Computed values

CdZn₃S₄ [Amm2], (001) plane strained biaxially by +1.6%; PET-MAD-S 1.6 (machine-learned potential); mean atomic volume 21 A^3/atom
Zn₆SSe₄Te [P3m1]; r2SCAN meta-GGA; mean atomic volume 23 A^3/atom
KRbH₂F₄ [I422]; DFT (PBEsol); mean atomic volume 14 A^3/atom
Y₃PdAg₂ [P4/mmm], under 1.5 GPa pressure; r2SCAN meta-GGA; mean atomic volume 23 A^3/atom
BeZnSi₂P₄ [I4̄]; PET-OMat-S (machine-learned potential); mean atomic volume 18 A^3/atom
In₃Ga₅P₂As₆ [R3m], under 2 GPa pressure; MACE-MPA-0 (machine-learned potential); mean atomic volume 24 A^3/atom
SrAg₂PbCl₆ [R3̄]; DFT (PBEsol); mean atomic volume 28 A^3/atom
AgIr₇ [P4/mmm], (110) plane strained biaxially by -1%; r2SCAN meta-GGA; mean atomic volume 14 A^3/atom
Ti₃O₄ [I4/mmm]; r2SCAN meta-GGA; mean atomic volume 10 A^3/atom
Rb₄K₂OTe₂ [I4/mmm]; r2SCAN+D3(BJ)-ATM; mean atomic volume 35 A^3/atom
ZnAl2Se4 [P-42m]; HSE06 hybrid DFT (remark: doubtful: the differences between the cells may be largely numerical noise or rounding); mean atomic volume 24 A^3/atom [experiment: ZnAl2Se4 (I-4): volume = 23.58 Å³/atom (diffraction)]
MoNb₂Ru₃ [P4/mmm]; r2SCAN meta-GGA; mean atomic volume 15 A^3/atom
PdSiS4 [C2/m]; optB86b-vdW; mean atomic volume 18 A^3/atom
Sc3In2GaN6 [P-3m1]; r2SCAN+rVV10; mean atomic volume 11 A^3/atom
H₅NBr₂ [Imm2], under 2 GPa pressure; HSE06+D3; mean atomic volume 14 A^3/atom
Hf₃Si [Pm3̄m]; r2SCAN meta-GGA; mean atomic volume 19 A^3/atom
SnGe6S3Te4 [Cm]; PET-MAD-S 1.6 (machine-learned potential) (remark: doubtful: it relaxed to a cell whose proportions differ from the given one's by over 8%); mean atomic volume 27 A^3/atom
zirconium(IV) oxide [P4₂/nmc], under 5 GPa pressure; DFT (PBEsol); mean atomic volume 11 A^3/atom [experiment: ZrO2 (P42/nmc) at ambient pressure: volume = 11.16 Å³/atom (diffraction)]
Cu₂CdSiTe₂S₂ [Fmm2]; MACE-MPA-0+D3(BJ) (machine-learned potential); mean atomic volume 23 A^3/atom
zinc molybdenum oxide [I4₁/a], under 4 GPa pressure; HSE06 hybrid DFT; mean atomic volume 11 A^3/atom [experiment: ZnMoO4 (P-1) at ambient pressure: volume = 14.27 Å³/atom (diffraction)]
AgCuSb [F4̄3m]; HSE06 hybrid DFT; mean atomic volume 20 A^3/atom
stannous telluride [Pnma]; r2SCAN+rVV10; mean atomic volume 32 A^3/atom [experiment: SnTe (Fm-3m): volume = 31.11 Å³/atom (diffraction)]
CoI3 [R-3], at 3 GPa; vdW-DF-cx; mean atomic volume 27 A^3/atom
LiICl₂ [R3̄m]; HSE06 hybrid DFT; mean atomic volume 39 A^3/atom
Mg4SnSe2Te3 [R3m], +2% biaxial strain in the (0001) plane; HISS+SOC; mean atomic volume 26 A^3/atom
SnSiGe₂ [Pmm2], under 1.5 GPa pressure; HSE06 hybrid DFT; mean atomic volume 24 A^3/atom
TiIrZnAl [F4̄3m], uniaxial strain ε = -3% along [111]; MS0; mean atomic volume 14 A^3/atom
NiCd₂Zn₃O₆ [R3]; r2SCAN meta-GGA; mean atomic volume 13 A^3/atom
Sc₃GaO [Pm3̄m]; rMS-RPBEl; mean atomic volume 17 A^3/atom
Rh2O3(II)-type diindium trioxide, (010) plane strained biaxially by -3%; PET-OMat-S (machine-learned potential); mean atomic volume 12 A^3/atom [experiment: unstrained In2O3 (R-3c): volume = 12.61 Å³/atom (diffraction)]
TaRh₂Al₃ [P4/mmm]; r2SCAN meta-GGA; mean atomic volume 14 A^3/atom
BeHg₂Se₃ [Cmc2₁]; HISS; mean atomic volume 24 A^3/atom